First-principles data

Crystal; Space group; Case; Method; Computed E_gap [eV]; experimental value
ScAgO2; P63/mmc; on the lattice of LuAgO2; mBJ; 2.88; unstrained ScAgO2 (R-3m): optical gap 3.8 eV (powder, diffuse reflectance)
hexagonal ZrCuLa3S7; P6_3; -; hybrid DFT (HSE06); 2.83; -
triclinic C8H8O2Te2; P-1; -; N12-SX; 1.15; -
monoclinic C4H9PO4S; Pc; +1% uniaxial strain along [001]; HSE06+D3(BJ); 5.37; -
monoclinic NbTiLu2O7; Cm; -; HSEsol; 1.12; -
MgCd2Zn3Te6; Cm; -2.25% biaxial strain in the (010) plane; vdW-DF-C09; 1.02; -
α-zinc phosphide; -; at 20 GPa; rMS-RPBEl; 0.31; Zn3P2 (P42/nmc) at ambient pressure: band gap 1.5 eV
tetragonal ordered Sr0.5Ca0.5Pt2Sb2; P4mm; +4.5% biaxial strain in the (001) plane; hybrid DFT (HSE06); 0.00; -
In2Al2Ga2Te5Se; Cm; +1.5% uniaxial strain along [010]; r2SCAN+D3(BJ); 1.19; -
rhombohedral MgS2; R-3m; -; hybrid DFT (HSE06); 2.11; -
Rb2UO4; I4/mmm; -; hybrid DFT (HSE06); 3.87; -
Sc6Se5; C2/m; -; hybrid DFT (HSE06); 0.00; -